At the MACE-MPA-0 (machine-learned potential) level, YBaCuCrO₅ [No. 99] shows a volume of 13.5 Å³/atom. According to GGA-PBE, ScGaAl₂O₆ (scandium gallium aluminum oxide) [No. 146] has a static dielectric constant of 15.5. At the r2SCAN+D3(BJ) level, Al8N5P3 [P3m1] shows a density of states within about 0.4 eV of the Fermi level of 0.235 states/eV per atom. In the lab, Nb (cubic, Im-3m) at ambient pressure shows a melting point of 2741 K. According to GGA-PBEsol, bcc niobium (pressurized to 8 GPa) has a density of states within about 0.2 eV of the Fermi level of 1.412 states/eV per atom, a mean Fermi velocity of 5.966 10⁵ m/s and a melting point of 2946 K. At the PET-OMAD-S (machine-learned potential) level, BaMgBi2Sb2 [Cm] shows a lowest optical phonon at the zone centre (negative if imaginary) of 41.39 cm⁻¹. According to WC, PdPt₂ intermetallic [No. 71] has a density of states within about 0.2 eV of the Fermi level of 1.827 states/eV per atom and a mean Fermi velocity of 3.279 10⁵ m/s. At the GGA-PBE level, Si₂P₂O [No. 36] shows a calculated band gap of 1.51 eV. At the mBJ level, B₃N₂P [No. 44] (uniaxial [100] strain of +0.8%) shows a mean electron effective mass of 0.38 m_e. According to revPBE, Rb₂BiPb₃ intermetallic [No. 166] has a formation energy of -0.27 eV/atom. At the GGA-PBE level, Zn₂SSe [No. 156] shows a shear modulus (Hill average) of 29.29 GPa, a Young's modulus (Hill average) of 76.01 GPa, an elastic constant C11 of 104.2 GPa, an elastic constant C12 of 46.39 GPa and an elastic constant C13 of 34.82 GPa. At the GFN1-xTB (tight binding) level, SnSi₃C₄ [No. 156] shows an elastic constant C33 of 416.5 GPa and an elastic constant C44 of 87.95 GPa. At the GGA-PBE level, PbBi₂ZrO₆ (lead bismuth zirconium oxide) [No. 146] (R3-type order, 20% pairs of dissimilar atoms) (remark: doubtful: it includes the strain energy of another functional's geometry) shows an energy relative to the R3 order with 100% unlike pairs of 13.93 meV/atom. Experiment gives unstrained InSb (F-43m) a volume of 34.12 Å³/atom (diffraction). According to MACE-MPA-0 (machine-learned potential), wurtzite indium antimonide (under biaxial strain of -0.5% in the (11-20) plane) has a volume of 35.9 Å³/atom. According to PBE+D3(BJ), InAlSb2 [P-6m2] has a density of states within about 0.2 eV of the Fermi level of 0.660 states/eV per atom and a mean Fermi velocity of 5.673 10⁵ m/s. At the SevenNet-0 (machine-learned potential) level, In3GaN3As [P3m1] (remark: doubtful: it relaxed to a cell whose proportions differ from the given one's by over 8%; without LO-TO splitting) shows a highest zone-center phonon frequency of 481 cm-1. According to B3LYP, InAl₃As₄ (indium aluminum arsenide) [No. 6] has a calculated smallest direct gap of 2.227 eV.